First-principles data

MgZnO2 (P63mc, hexagonal), neutral Mg vacancy defect, simulation box of 32 atoms by DD-PBE0 -> computed maximum bandgap in the neighbourhood of the Fermi energy 1.909 eV, computed HOMO-LUMO energy gap ΔE_HL 1.796 eV, net spin magnetic moment per cell 2 μB, largest local spin magnetic moment μ_spin 0.543 μB; vs experiment: MgZnO2 (alloy, P63mc): band gap = 4.5 eV (film)
Cs2Pt3S4 (Fmmm, orthorhombic) by HSE06 -> computed maximum bandgap in the neighbourhood of the Fermi energy 2.681 eV, computed HOMO-LUMO energy gap ΔE_HL 2.681 eV
orthorhombic perovskite ZnGeO3 by HLE16 -> computed maximum bandgap in the neighbourhood of the Fermi energy 2.800 eV, computed HOMO-LUMO energy gap ΔE_HL 2.800 eV
InGa2AlSe4 (P3m1), neutral Ga-on-In antisite (next to 1 Ga and 3 Se), 48-atom cell by B3PW91 -> computed maximum bandgap in the neighbourhood of the Fermi energy 1.946 eV, computed HOMO-LUMO energy gap ΔE_HL 1.946 eV
K2Cu3Ge5O14 (P-1, triclinic), Pb replacing Ge (site 3 of 3), sublattice concentration 1/5 by HSE06 (remark: doubtful) -> computed maximum bandgap in the neighbourhood of the Fermi energy 2.484 eV
Ba4HfO6 (R-3c) by HSE06 -> computed maximum bandgap in the neighbourhood of the Fermi energy 4.512 eV, computed HOMO-LUMO energy gap ΔE_HL 4.512 eV
Mg2SiO4 (Cmc21), Cd substituting for Si, 1 in 10 by LDA -> computed maximum bandgap in the neighbourhood of the Fermi energy 4.370 eV, computed HOMO-LUMO energy gap ΔE_HL 0.000 eV; vs experiment: undoped Mg2SiO4 (forsterite, Pnma): band gap = 8.8 eV
CdHgTe2, Zn replacing Hg in a sheet, sublattice concentration 1/8 by HSE06 -> computed maximum bandgap in the neighbourhood of the Fermi energy 2.424 eV, computed HOMO-LUMO energy gap ΔE_HL 2.424 eV
In2Al3As4Sb (I-4m2, tetragonal) by HSE06 -> computed maximum bandgap in the neighbourhood of the Fermi energy 1.361 eV, computed HOMO-LUMO energy gap ΔE_HL 1.361 eV
K3Ta2NbO9 (Cmmm, orthorhombic), neutral K vacancy defect (site 1 of 2), simulation box of 30 atoms by r2SCAN -> computed maximum bandgap in the neighbourhood of the Fermi energy 2.396 eV, computed HOMO-LUMO energy gap ΔE_HL 0.000 eV
ZnHgSSe (Cm, monoclinic), with -3% equibiaxial strain parallel to (10-10) in the ordered crystal's frame by HSE06 -> computed maximum bandgap in the neighbourhood of the Fermi energy 1.259 eV, computed HOMO-LUMO energy gap ΔE_HL 1.259 eV
Zn2SiO4 phase II, Te replacing Si, sublattice concentration 1/4 by GW (G₀W₀@r2SCAN) -> computed maximum bandgap in the neighbourhood of the Fermi energy 3.968 eV, computed HOMO-LUMO energy gap ΔE_HL 3.968 eV; vs experiment: undoped Zn2SiO4 (willemite, R-3): band gap = 5.4 eV
CuGaSnSe4 (I-4, tetragonal), neutral Cu on the Ga site, simulation box of 35 atoms by rev-vdW-DF2 -> computed maximum bandgap in the neighbourhood of the Fermi energy 0.333 eV, computed HOMO-LUMO energy gap ΔE_HL 0.000 eV; vs experiment: undoped CuGaSnSe4 (tetragonal): band gap = 1.42 eV
Hg2InAlCl4 (Cm, monoclinic), Ga replacing In, sublattice concentration 1/4 by DSH+SOC -> computed maximum bandgap in the neighbourhood of the Fermi energy 1.620 eV, computed HOMO-LUMO energy gap ΔE_HL 1.620 eV
Cs2SrMnBr6 (P-3m1, trigonal) by LDA -> computed maximum bandgap in the neighbourhood of the Fermi energy 1.750 eV, computed HOMO-LUMO energy gap ΔE_HL 1.750 eV
hydrophilite (CaCl2), Bi replacing Ca, sublattice concentration 1/8 by HSE06@PBE -> computed maximum bandgap in the neighbourhood of the Fermi energy 3.095 eV, computed HOMO-LUMO energy gap ΔE_HL 1.707 eV, net spin magnetic moment per cell 1 μB, largest local spin magnetic moment μ_spin 0.324 μB; vs experiment: undoped CaCl2 (Pnnm): band gap = 10.5 eV (single crystal, XPS and quantum yield)